DFT results

We ran HSE06 on SnSrSe2 (space group #8) and found that its computed VBM–CBM gap is 0.82 eV.
We ran HSE03 on AuCuSc2C (space group #123) (P = 4 GPa) and found that its computed VBM–CBM gap is 0.00 eV.
We ran HSE06 on In6NbSbTe4 (space group C2/m) and found that its computed VBM–CBM gap is 0.00 eV.
We ran RS-DDH on ZrRhBi (space group F-43m) (-1% biaxial strain in the (001) plane) and found that its computed VBM–CBM gap is 1.22 eV.
When AgGaSTe (space group I212121) is calculated with rSCAN, the computed VBM–CBM gap is 1.02 eV.
When Bi3Ba6IBr2 (space group #12) is calculated with ωB97X, the computed VBM–CBM gap is 5.08 eV.
We ran r2SCAN+SOC on Zn2PdLaCa (space group #44) (ε_biax = -1.2% in the (100) plane) and found that its computed VBM–CBM gap is 0.00 eV.
When Mg3ZnSeTeS2 (space group #25) is calculated with LDA, the computed VBM–CBM gap is 1.33 eV.
When GaAgSe2 (space group #5) is calculated with HSE06, the computed VBM–CBM gap is 0.93 eV. Experimentally, GaAgSe2 (I-42d) has a band gap of 1.8 eV.
We ran HSE06 on Pt4Zn3Al (space group I4/mmm) and found that its computed VBM–CBM gap is 0.00 eV.
We ran optB88-vdW on Al2MgHf (space group #123) and found that its computed VBM–CBM gap is 0.00 eV.
We ran RS-DDH on Mg3ZnSi2O8 (space group Cm) (+2% uniaxial strain along [001]) and found that its computed VBM–CBM gap is 6.78 eV.
We ran HSE06 on Ti3TaHf2N6 (space group #155) and found that its computed VBM–CBM gap is 0.00 eV.
We ran TASK on CuCNSe (space group #186) (in the CuCNS lattice) and found that its computed VBM–CBM gap is 2.20 eV.
We ran r2SCAN+SOC on PtTiS2Te2 (space group #156) (in the SnPtS2Te2 lattice) and found that its computed VBM–CBM gap is 0.00 eV.
We ran PBEsol on zincblende Si0.5Ge0.5 (+2.4% [001]/[110] shear strain) and found that its computed VBM–CBM gap is 0.33 eV. Measurements on Si0.5Ge0.5 (alloy, amorphous) find an optical gap of 1.45 eV (film, hydrogenated a-Si,Ge:H, about 50 at.% Ge, glow discharge, Tauc plot).
We ran r²SCAN on ordered Cs0.75Li0.25Br (space group #221) and found that its computed VBM–CBM gap is 4.18 eV.
When Pb2SiGe2C (space group #156) is calculated with HSE03, the computed VBM–CBM gap is 0.00 eV.
We ran rev-vdW-DF2 on In2Ti6C (space group #123) and found that its computed VBM–CBM gap is 0.00 eV.
We ran optPBE-vdW on CuAu-ordered Ga0.5Al0.5As (space group #115) (ε_biax = -1.5% in the (100) plane) and found that its computed VBM–CBM gap is 0.82 eV.
When SnPtSeS2 (space group #12) is calculated with HSE06, the computed VBM–CBM gap is 2.00 eV.
We ran HSE06 on BiHgKBr3Cl3 (space group #1) and found that its computed VBM–CBM gap is 3.67 eV.
When Y2AgAsTe2 (space group #119) is calculated with r2SCAN+SOC, the computed VBM–CBM gap is 0.89 eV.
When Co4NbTa3Ge4 (space group #215) (ε_[110] = +1%, uniaxial) is calculated with r2SCAN+rVV10, the computed VBM–CBM gap is 1.34 eV.
When 2H-YCuO2 (space group P63/mmc) is calculated with TPSSh, the computed VBM–CBM gap is 3.53 eV. As measured, YCuO2 (phase not stated) has an optical gap of 3.5 eV.
When KScO2 (space group R3m) is calculated with HSE06, the computed VBM–CBM gap is 5.61 eV.
When B2BrI5 (space group Pm) (at 8 GPa) is calculated with B1WC, the computed VBM–CBM gap is 2.56 eV.
We ran r2SCAN0 on ordered Mg0.5Zn0.5O (space group #115) ((001) biaxial strain, ε_∥ = -4.5%, ε_⊥ = 0) and found that its computed VBM–CBM gap is 4.75 eV. In experiments on Mg0.5Zn0.5O (alloy, P63mc), the band gap is 4.5 eV (film).
We ran N12-SX on SrGeAs2O8 (space group #12) and found that its computed VBM–CBM gap is 5.17 eV.
We ran HSE12 on In4HgSb4S (space group #160) (ε_[1-100] = -1%, uniaxial) and found that its computed VBM–CBM gap is 0.33 eV.
We ran HSE06 on Zn2MgSe3 (space group #156) and found that its computed VBM–CBM gap is 2.64 eV.
We ran HSE06 on rocksalt InN (space group #225) (ε_biax = -1.6% in the (110) plane) and found that its computed VBM–CBM gap is 1.18 eV. When unstrained InN (phase not stated) is measured, the band gap is 0.7 eV (approximate, revised value).